Computed values

Co6Zn2BN (P4/mmm) by r2SCAN meta-GGA => theoretical band gap 0.00 eV
Pb3Zr2O7 (I4/mmm), at 6 GPa by HSE06 hybrid DFT => theoretical band gap 3.03 eV
Pd2FeCo (Pmm2), on the lattice of Mn2FeCo by LAK => total magnetic moment per atom 1.33 μ_B/atom
CdO8W2Zn (No. 3), uniaxial [100] strain of -1.2% by DFT (PBE) => m_e* 1.67 m₀
anatase-type tin dioxide by PET-OMAD-S (machine-learned potential) => relative energy E_rel (reference: C2221 structure) -375.3 meV per atom
AlGaInO6Sc (No. 8) by BLYP => m_e* 0.34 m₀
Mo2NbW (No. 10), -2% isotropic strain within the (001) plane by DFT (PBE) => density of states N(E) averaged over approximately E_F ± 0.2 eV 0.476 states/eV per atom, average electron speed at the Fermi level 7.232 10⁵ m/s, elastic strain energy 16.04 meV per atom, mean in-plane normal stress in the tension-positive convention -8.046 GPa
AuAgSc2 (Fm-3m) by r2SCAN meta-GGA => density of states N(E) averaged over approximately E_F ± 0.2 eV 0.671 states/eV per atom, average electron speed at the Fermi level 4.819 10⁵ m/s
HfSTe, 2D form by r2SCAN meta-GGA => E_vac − E_F 5.02 eV
BaSnSr (No. 44) by MACE-MPA-0 (machine-learned potential) (remark: without LO-TO splitting) => highest Γ-point phonon frequency 107 1/cm
rock salt strontium telluride by DFT (PBE) => mass density 4.701 g/cm3, average nearest-neighbour interatomic distance 3.362 Å, lattice constant a 6.725 Å, average nearest-neighbor distance at the 6-coordinate Te site 3.362 Å [expt.: density = 4.83 g/cm³ (rock-salt), a = 6.66 Å (NaCl type, 298 K)]
nickel monosilicide (No. 59), uniaxial [010] strain of +2.4% by DFT (PBE) => lattice constant a 2.968 Å, cell length b 3.351 Å, unit-cell edge length c 4.713 Å, mass density 6.148 g/cm3, average nearest-neighbour interatomic distance 2.355 Å, minimum first-shell distance around Si 2.355 Å [expt.: NiSi (Pmmn): a = 3.021 Å (synchrotron powder XRD, on the paper's own axes); unstrained NiSi (B31 (MnP type), Pnma): density = 5.86 g/cm³]
MgSc (No. 221), in the CeMg lattice by PET-OMat-S (machine-learned potential) => arithmetic mean of the Voigt and Reuss shear moduli 15.88 GPa, aggregate Young's modulus Y (VRH) 39.30 GPa, C11 31.33 GPa, C12 21.76 GPa, C44 33.34 GPa, Poisson's ratio ν_H in the Hill approximation 0.237
GaInN2 (No. 156) by GW (G0W0 from PBE) => theoretical band gap 0.98 eV [expt.: In0.5Ga0.5N (alloy, wurtzite, P63mc): band gap = 1.75 eV (film, 295 K, optical absorption)]
Ge2HfO8Si (No. 12) by DFT-LDA => directionally averaged hole effective mass (harmonic mean) 1.621 m₀, arithmetic mean of the Voigt and Reuss shear moduli 138.1 GPa, aggregate Young's modulus Y (VRH) 351.2 GPa
magnesium germanium nitride (No. 156), uniaxial strain ∥ [0001]: +3%, transverse dimensions constant by GW (G0W0 from PBE) => theoretical band gap 1.19 eV [expt.: MgGeN2 (Pna21): band gap = 4.28 eV (film, optical transmittance)]
bismuth diselenide (No. 194) by DFT (PBE) (remark: doubtful: it includes the strain energy of another functional's geometry) => ΔE_f -0.07 eV atom⁻¹
HfMoN2 (No. 187), 9 GPa by DFT (PBEsol) => mean atomic volume 10.4 Å^3/atom
Li2MnO2 (No. 71) by MACE-MPA-0 (machine-learned potential) (remark: not the ground state; doubtful: it relaxed to a cell whose proportions differ from the given one's by over 8%) => mean atomic volume 10.9 Å^3/atom [expt.: Li2MnO2 (P-3m1): volume = 9.38 Å³/atom (diffraction)]
CsF13P4 (No. 82), uniaxial [001] strain of -2.25% by HSE06@PBE => theoretical band gap 6.27 eV
B2 RuAl (Pm-3m) by DFT (PBEsol) => C44 137.1 GPa, Poisson's ratio ν_H in the Hill approximation 0.278, longitudinal wave speed c_L in a polycrystal 6.822 km s⁻¹, v_t (polycrystal) 3.786 km s⁻¹, Θ_D (elastic) 531.5 K [expt.: Poisson's ratio = 0.28 (polycrystal, experimental column of Table 8)]
BiLi2NbO6 (No. 146), -1% isotropic strain within the (0001) plane by DFT (PBEsol) => lattice constant a 5.332 Å, unit-cell edge length c 30.50 Å, mass density 5.463 g/cm3, average nearest-neighbour interatomic distance 1.943 Å, minimum first-shell distance around O 1.847 Å, maximum distance from O to its first-shell neighbors 2.299 Å
C2Hf2N3Nb3 (No. 160), 6 GPa by r2SCAN meta-GGA => density of states N(E) averaged over approximately E_F ± 0.2 eV 0.292 states/eV per atom
Cd2MgSe4Zn (No. 156) by DFT (PBEsol) => mass density 5.004 g/cm3, average nearest-neighbour interatomic distance 2.544 Å, lattice constant a 4.191 Å, unit-cell edge length c 13.75 Å, average nearest-neighbor distance at the 4-coordinate Se site 2.572 Å